Simulation summary

r2SCAN+D3(BJ) run on tantalum oxytriiodide (TaOI3) (C2/m, No. 12) finished: V/N = 31.4 Å³ per atom
DFT-PBEsol run on bixbyite In2O3 (Ia-3), -0.75% biaxial strain in the (111) plane finished: V/N = 13.0 Å³ per atom; vs lab value: unstrained In2O3 (Ia-3): volume = 12.94 Å³/atom (diffraction)
rev-vdW-DF2 run on ordered W0.5Mo0.5Te2 (Cmm2, No. 35) finished: V/N = 26.1 Å³ per atom
DFT-PBEsol run on GaBPAs (R3m, No. 160) finished: V/N = 16.8 Å³ per atom
DFT-PBEsol run on GaAlS3 (Pmm2, No. 25) finished: V/N = 21.5 Å³ per atom
PET-MAD-S 1.6 (machine-learned potential) run on Li2MgSiSe4 (I-42m, No. 121) finished: V/N = 23.4 Å³ per atom
rev-vdW-DF2 run on NbBaP2 (R-3m, No. 166) finished: V/N = 22.8 Å³ per atom
DFT (r2SCAN) run on Cu2Sr2O5 (Pbam, No. 55), -1.2% uniaxial strain along [100] finished: V/N = 12.2 Å³ per atom
DFT (r2SCAN) run on AgPd2Cr (P4/mmm, No. 123), at 4 GPa finished: V/N = 15.0 Å³ per atom
Stillinger-Weber (force field) run on Cd2Hg3S2Te3 (Cm) finished: V/N = 29.9 Å³ per atom
DFT-PBEsol run on Rb4TlH5 (R-3m) finished: V/N = 24.1 Å³ per atom
rVV10 run on C7H3IN4 (P2_1, No. 4), at 3 GPa finished: V/N = 11.4 Å³ per atom; vs lab value: C7H3IN4 (P21) at ambient pressure: volume = 13.22 Å³/atom (100 K, diffraction)
DFT-PBEsol run on BePb2SSe2 (I4mm, No. 107) finished: V/N = 23.6 Å³ per atom
MACE-MPA-0 (machine-learned potential) run on In2Al4As5Bi (P3m1, No. 156), -1.5% biaxial strain in the (0001) plane finished: V/N = 26.3 Å³ per atom
DFT (r2SCAN) run on cubic NbBaO3, -1% biaxial strain in the (110) plane finished: V/N = 13.6 Å³ per atom; vs lab value: unstrained NbBaO3 (Pm-3m): volume = 13.18 Å³/atom (diffraction)
DFT (r2SCAN) run on HfAg3NaS4 (Ima2, No. 46) finished: V/N = 24.3 Å³ per atom